First-principles data

When MgZnO2 (alloy, P63mc) is measured, the band gap is 4.5 eV (film).
Task: estimate the HSE06@PBE result for MgZnO2 (P-4m2) (+2.4% biaxial strain in the (001) plane).
Answer: calculated direct band gap 3.544 eV

Q: What does PBE give for Ba4Zr3SnO12 (Im-3m)?
A: The calculated direct band gap is 3.351 eV.

Task: estimate the r²SCAN+SOC result for a sheet of Zr2S3Se.
Answer: calculated direct band gap 1.244 eV

Task: estimate the vdW-DF-C09 result for NbTaLi2O6 (R3).
Answer: calculated direct band gap 3.442 eV

Task: estimate the HSE03 result for ScGe2NbO8 (I-4) (+2% uniaxial strain along [001]).
Answer: calculated direct band gap 4.282 eV

Measurements on unstrained Si3N4 (P31c) find an optical gap of 5.6 eV (powder, diffuse reflectance edge).
Q: What does PBE give for alpha-Si3N4 (P31c) (+0.8% uniaxial strain along [0001])?
A: The calculated direct band gap is 4.777 eV.

Q: What does LAK give for AlGaInSb3 (Imm2) (+2% biaxial strain in (100), no Poisson relaxation)?
A: The calculated direct band gap is 0.534 eV.

Task: estimate the LDA result for Hf3ZrO8 (Cmmm) (+1.8% shear, axes [001] and [100]).
Answer: calculated direct band gap 3.489 eV

In experiments on InP (cubic (-43m), F-43m) at ambient pressure, the band gap is 1.35 eV.
Task: estimate the GW (G0W0@PBE) result for InP (R-3m) (at 12 GPa).
Answer: calculated direct band gap 1.533 eV

Task: estimate the GLLB-SC result for K2SeBr6 (Fm-3m) (+1% uniaxial strain along [111]).
Answer: calculated direct band gap 3.263 eV

Task: estimate the PBE0@PBE result for GaAsP2Se6 (P21) (+2% biaxial strain parallel to (100)).
Answer: calculated direct band gap 1.759 eV

Experiment gives unstrained HfO2 (phase not stated) a smallest direct gap of 5.9 eV.
Q: What does PBE give for HfO2 (P42/nmc) (+2% biaxial strain parallel to (001))?
A: The calculated direct band gap is 4.467 eV.

Task: estimate the HSE06@PBE result for ZnCa5O6 (P-6m2) (+3% biaxial strain in (0001), no Poisson relaxation).
Answer: calculated direct band gap 3.840 eV

Task: estimate the GW (G0W0@PBEsol) result for alpha-AlLiO2 (R-3m) (-2.4% biaxial strain parallel to (0001)).
Answer: calculated direct band gap 9.892 eV

Task: estimate the PW91 result for CdHgC2O6 (R-3) (+3% biaxial strain parallel to (0001)).
Answer: calculated direct band gap 2.346 eV

Q: What does GW (G0W0@LDA) give for Ga2InP3 (P3m1) (-3.6% biaxial strain in (11-20), no Poisson relaxation)?
A: The calculated direct band gap is 1.701 eV.

Q: What does rVV10 give for AlBN2 (Amm2) (under 0.5 GPa pressure)?
A: The calculated direct band gap is 2.616 eV.

Task: estimate the PBEsol result for KNa2LiO2 (I4mm).
Answer: calculated direct band gap 1.870 eV

Q: What does PBE give for Al2Ga3ScN6 (P3m1) (under 4 GPa pressure)?
A: The calculated direct band gap is 2.640 eV.

Q: What does HSE06@PBE give for Zn5HgTe6 (P3m1)?
A: The calculated direct band gap is 1.522 eV.

Task: estimate the HSE06@PBE result for Tl2SiF6 (Fm-3m) (-3% biaxial strain parallel to (111)).
Answer: calculated direct band gap 5.984 eV

Q: What does LDA give for WMo3S7Se (P3m1)?
A: The calculated direct band gap is 1.254 eV.

Task: estimate the HSE06@PBE result for HfSSe (C2/m) (+0.75% shear strain between [010] and [001]).
Answer: calculated direct band gap 1.237 eV

Task: estimate the PBEsol result for SnTi2Ba3O9 (P4/mmm).
Answer: calculated direct band gap 1.986 eV

Task: estimate the HSEsol result for Sr2AlTaO6 (C2/m).
Answer: calculated direct band gap 5.111 eV

Q: What does PBEsol give for Sc2InGaO6 (Cm)?
A: The calculated direct band gap is 2.733 eV.

Q: What does PBE0@PBE give for CuPt-ordered GaAlAs2 (R3m) (+2.4% uniaxial strain along [0001])?
A: The calculated direct band gap is 2.140 eV.

Task: estimate the LDA result for TiOS (P-4m2).
Answer: calculated direct band gap 0.841 eV

Task: estimate the PW91 result for MgPbZnS3 (P3m1).
Answer: calculated direct band gap 1.655 eV

Task: estimate the HSE06@PBE result for Ga8TeSe7 (P3m1) (-1.6% biaxial strain parallel to (0001)).
Answer: calculated direct band gap 1.242 eV

Q: What does r2SCAN give for InPO3 (R3m)?
A: The calculated direct band gap is 1.588 eV.

Experimentally, NaCl (Fm-3m) has a band gap of 8.5 eV (rock-salt, approximate).
Task: estimate the GW (G0W0@LDA) result for NaCl.
Answer: calculated direct band gap 7.977 eV